Computed values

r2SCAN+D3(BJ) predicts that monoclinic H4SnN2F2 [C2/m] (shear strain of +0.75% between the [001] and [010] directions) has an electron band mass of 0.41 m₀.
GGA-PBEsol predicts that monoclinic Pb3ZrTi2O9 [Pm] (ε_biax = +2.25% in the (001) plane) has a hole conductivity effective mass (directional harmonic mean) of 0.563 m₀, an energy relative to the unstrained structure of 7.415 meV per atom and an avg. in-plane stress (+ = tension) of 4.176 GPa.
optB88-vdW predicts that L12 TiZn3 [Pm-3m] has an elastic stiffness constant C44 of 68.34 GPa, a VRH Poisson's ratio of 0.310, a vL (polycrystal) of 4.812 km s⁻¹, a polycrystalline transverse sound velocity of 2.525 km s⁻¹ and a Debye temperature derived from elastic moduli of 339.3 K.
GGA-PBEsol predicts that tetragonal Mn3Ru3In2C2 [P4mm] has an enthalpy of formation of 0.00 eV per atom.
GGA-PBEsol gives cubic strontium titanium trioxide [Pm-3m] (+2.4% strain along [110], no Poisson relaxation) a hole conductivity effective mass (directional harmonic mean) of 1.201 m₀, an energy relative to the unstrained structure of 6.516 meV per atom and a uniaxial stress σ (positive in tension) of 7.591 GPa.
revPBE predicts that monoclinic Ni3Cu5 [Cm] has a theoretical band gap of 0.00 eV.
MACE-MPA-0 (machine-learned potential) gives monoclinic Au2PdNiSi4 [Pm] an enthalpy of formation of -0.18 eV per atom.
r²SCAN predicts that Ta [Im-3m] has a D_calc of 16.56 g/cm^3, an average distance from each atom to its closest neighbor of 2.867 Å, a lattice constant a of 3.311 Å and a ⟨dNN⟩ (Ta site, 8-fold coordination) of 2.867 Å. In experiments on it, the density is 16.6 g/cm³ (bulk) and a = 3.303 Å (cubic).
GGA-PBEsol predicts that ScGaN2 [P2/m] has an electron band mass of 0.35 m₀.
GGA-PBEsol predicts that pyrochlore yttrium hafnate (at 8 gigapascals) has a lattice constant a of 10.25 Å, a D_calc of 7.984 g/cm^3, an average distance from each atom to its closest neighbor of 2.086 Å, a distance from oxygen to the closest atom in its first coordination shell of 2.036 Å, a maximum first-shell O–neighbour separation r_max of 2.219 Å and a volume change of -3.956 %.
GGA-PBE gives monoclinic Mg4AuBi2Sb3 [Pm] (+2.4% strain along [100], no Poisson relaxation) a D(E) averaged from about 0.2 eV below to about 0.2 eV above EF of 0.102 states/eV per atom, an energy relative to the unstrained structure of 2.017 meV per atom and a uniaxial stress σ (positive in tension) of 0.869 GPa.
GGA-PBE predicts that Ti2NF2Cl [Pmmm] (-3% uniaxial strain along [010]) has a D(E) averaged from about 0.2 eV below to about 0.2 eV above EF of 0.455 states/eV per atom.
GFN1-xTB (tight binding) gives zincblende indium mononitride an average volume per atom of 17.4 Å^3/atom. Experimentally, InN (P63mc) has a volume of 15.39 Å³/atom (diffraction).
TPSS predicts that monoclinic AlIn2GaN4 [Cm] (shear strain of +0.75% between the [010] and [100] directions) has an electron band mass of 0.09 m₀.
GGA-PBE gives trigonal SnGe4C [P3m1] (remark: doubtful: it includes the strain energy of another functional's geometry) an enthalpy of formation of 0.53 eV per atom.
GGA-PBEsol gives rhombohedral Zn2SSe [R3m] (under uniaxial strain of +0.8% in the [0001] direction) (remark: without LO-TO splitting) an ω_max(Γ) of 297 1/cm.